First-principles data

W3MoRu2 (#123) by HSE12s -> near-Fermi-level density of states (DOS, window half-width ≈ 0.2 eV) 0.733 states/eV per atom
Ru3Si (#225), with the lattice vectors of Fe3Si by GGA-PBEsol -> near-Fermi-level density of states (DOS, window half-width ≈ 0.2 eV) 1.273 states/eV per atom, average Fermi velocity 2.771 10⁵ m/s
BaV2PdO8 (#147), +2% (11-20) biaxial strain by SevenNet-l3i5 (machine-learned potential) -> E_strain 2.777 meV/atom, mean in-plane normal stress in the tension-positive convention 1.391 GPa
Na3As-type K3As (P63/mmc) by BEEF-vdW -> average volume per atom 40.0 Å3/atom [experimental value: volume 36.99 Å³/atom (diffraction)]
W3RhAl4 (Cmmm) by BEEF-vdW -> average volume per atom 15.1 Å3/atom
Y2PtAg (#38) by GGA-PBEsol -> average volume per atom 22.5 Å3/atom
MgCu2SnSe4 (#82), +4.5% [110]/[001] shear strain by r²SCAN -> lowest Γ-point phonon frequency excluding acoustic modes (imaginary reported as negative) 58.83 1/cm
MnIn (#191) by HSE -> computed energy gap 0.00 eV